SrCaPt3Zn [R3m, #160], 20 GPa by r2SCAN (remark: without LO-TO splitting) -> highest zone-center phonon 300 cm⁻¹
InCu4Sn [F-43m] by PET-OMat-S (machine-learned potential) (remark: without LO-TO splitting) -> highest zone-center phonon 265 cm⁻¹
Ag2CdVTe4 [I-42m, #121], uniaxially strained by -1% along [001] by PBEsol (remark: without LO-TO splitting) -> highest zone-center phonon 274 cm⁻¹
K2LiIrBr6 [P-3m1, #164] by r2SCAN (remark: without LO-TO splitting) -> highest zone-center phonon 271 cm⁻¹
scheelite ScVO4, ε_biax = +2% in the (110) plane, all other strains zero by PBEsol (remark: without LO-TO splitting) -> highest zone-center phonon 806 cm⁻¹; vs experiment: unstrained ScVO4 (I41/a): highest zone-centre phonon = 826.1 cm⁻¹ (powder, Raman)
CaZr2TeO8 [Cmmm, #65], -1.5% equibiaxial strain in (001) by PBEsol (remark: without LO-TO splitting) -> highest zone-center phonon 798 cm⁻¹
Heusler TiCo2Al by PBEsol (remark: without LO-TO splitting) -> highest zone-center phonon 352 cm⁻¹
CsMg4PAs2 [P4/mmm, #123], -2% equibiaxial strain in (100) by LDA (remark: without LO-TO splitting) -> highest zone-center phonon 330 cm⁻¹
BaRu2Sb2 [I4/mmm, #139] by r2SCAN (remark: without LO-TO splitting) -> highest zone-center phonon 242 cm⁻¹
CaAgZnSi2 [I-4m2, #119], -1.5% equibiaxial strain in (001) by HSE06 (remark: without LO-TO splitting) -> highest zone-center phonon 467 cm⁻¹
YCo2Ge2 [I4/mmm, #139], +3% equibiaxial strain in (001) by AM05 (remark: without LO-TO splitting) -> highest zone-center phonon 291 cm⁻¹
SrAg2Se2 [P-3m1, #164] by r2SCAN (remark: without LO-TO splitting) -> highest zone-center phonon 165 cm⁻¹
YAsV2O8 [I-4m2, #119] by HSE06 (remark: without LO-TO splitting) -> highest zone-center phonon 954 cm⁻¹
ZnTeO4 [P2/c, #13], ε_biax = +3.6% in the (010) plane, all other strains zero by r2SCAN (remark: without LO-TO splitting) -> highest zone-center phonon 722 cm⁻¹
ScIrCo4 [F-43m, #216] by PBEsol (remark: without LO-TO splitting) -> highest zone-center phonon 360 cm⁻¹
KTaN2 [I-42d] by PBEsol (remark: without LO-TO splitting) -> highest zone-center phonon 1027 cm⁻¹
CaMgAu2 [P4/mmm, #123] by PET-MAD-S 1.6 (machine-learned potential) (remark: without LO-TO splitting) -> highest zone-center phonon 242 cm⁻¹
SrPdPt2O6 [Cmmm, #65], ε_biax = +4.5% in the (100) plane, all other strains zero by r2SCAN (remark: without LO-TO splitting) -> highest zone-center phonon 605 cm⁻¹
Rb2SnZn2Te4 [C2/m, #12] by r2SCAN (remark: without LO-TO splitting) -> highest zone-center phonon 195 cm⁻¹
CdPbPAs [R3m, #160] by PBEsol (remark: without LO-TO splitting) -> highest zone-center phonon 277 cm⁻¹
Y2In2Se5S [Cm], -1.5% uniaxial strain along [001] by r²SCAN+D3(BJ) (remark: without LO-TO splitting) -> highest zone-center phonon 289 cm⁻¹
CrNi2Pd [P4/mmm, #123] by MACE-MPA-0 (machine-learned potential) (remark: without LO-TO splitting) -> highest zone-center phonon 237 cm⁻¹
Al3NPAs [Imm2, #44], uniaxially strained by +0.5% along [010] by r2SCAN (remark: without LO-TO splitting) -> highest zone-center phonon 533 cm⁻¹
Na2ThP2 [P-3m1, #164], uniaxially strained by +4.5% along [0001] by r2SCAN (remark: without LO-TO splitting) -> highest zone-center phonon 268 cm⁻¹
Cr4Ru [I4/m, #87], +1% equibiaxial strain in (001) by HSE06 (remark: without LO-TO splitting) -> highest zone-center phonon 330 cm⁻¹
K2AuBr2Cl2 [Cmmm, #65] by HSE06 (remark: without LO-TO splitting) -> highest zone-center phonon 265 cm⁻¹
Sn3GeS4 [Pm, #6], in the Sn3GeSe4 lattice by r²SCAN+rVV10 (remark: without LO-TO splitting) -> highest zone-center phonon 312 cm⁻¹
LaThN2I [P21/m, #11], 1 GPa by PBEsol (remark: without LO-TO splitting) -> highest zone-center phonon 601 cm⁻¹
Mo3RhPt2 [P4/mmm, #123] by PBEsol (remark: without LO-TO splitting) -> highest zone-center phonon 239 cm⁻¹
CsErS2 [R-3m] by r2SCAN (remark: without LO-TO splitting) -> highest zone-center phonon 269 cm⁻¹
β-Sn [I41/amd, #141], uniaxially strained by -3.6% along [100] by r2SCAN (remark: without LO-TO splitting) -> highest zone-center phonon 126 cm⁻¹; vs experiment: unstrained Sn (β-Sn, I41/amd): highest zone-centre phonon = 132.5 cm⁻¹ (Γ5 mode, neutron scattering)
In4AlGaN6 [Pm, #6] by HSE06 (remark: without LO-TO splitting) -> highest zone-center phonon 692 cm⁻¹